Calculated properties

According to HSE06 hybrid DFT, CrBO4 (I-4) has a largest local spin magnetic moment μ_spin of 1.052 μB and a 50th-percentile optical transition energy of 6.994 eV.

According to r2SCAN meta-GGA, GeCu2O4 (C2/c) has a largest local spin magnetic moment μ_spin of 0.664 μB. As measured, GeCu2O4 (I41/amd) has an ordered moment of 0.89 μB (for Cu, 2 K, neutron powder diffraction).

At the r2SCAN meta-GGA level, DyCu2Ga2 (I4/mmm) shows a largest local spin magnetic moment μ_spin of 4.756 μB.

According to GGA-PBEsol, tetragonal NbMnPt4Al2 (P4/mmm, No. 123) (in the unit cell of CrMnPt4Al2) has a largest local spin magnetic moment μ_spin of 3.481 μB.

At the rev-vdW-DF2 level, BiFeO3 (P4mm) (+1.2% uniaxial strain along [110]) shows a largest local spin magnetic moment μ_spin of 3.663 μB, an E(ε) − E(0) of 0.975 meV per atom and a σ_uniaxial (tensile > 0) of 2.109 GPa. In the lab, unstrained BiFeO3 (rhombohedrally distorted perovskite, R3c) shows an ordered moment of 4.11 μB (single crystal, for Fe).

According to rVV10, C12H12Br2Cl2CuN2 (P-1) (+3% biaxial strain in the (001) plane) has a largest local spin magnetic moment μ_spin of 0.475 μB.

At the OFR2 level, triclinic C12H11Cl3CoN6 (P-1, No. 2) (P = 3 GPa) shows a largest local spin magnetic moment μ_spin of 2.453 μB.

According to r2SCAN meta-GGA, anhydrous copper nitroprusside (FeCuC5N6O) has a largest local spin magnetic moment μ_spin of 0.704 μB.

At the HSE06 hybrid DFT level, monoclinic MgMn2Sn2O5 (Cm, No. 8) (remark: not the ground state) shows a largest local spin magnetic moment μ_spin of 4.184 μB.

According to r2SCAN meta-GGA, orthorhombic Cr2WCo5 (Cmmm, No. 65) (remark: doubtful: two programs disagree under PBEsol) has a largest local spin magnetic moment μ_spin of 1.695 μB.

At the optB88-vdW level, orthorhombic CuMoO4 (Cmcm, No. 63) (+1.6% strain applied along the [100] axis) shows a largest local spin magnetic moment μ_spin of 0.585 μB.

According to HSE06 hybrid DFT, tetragonal Gd2CuO4 (I4/mmm, No. 139) (-0.8% strain applied along the [100] axis) has a largest local spin magnetic moment μ_spin of 6.841 μB.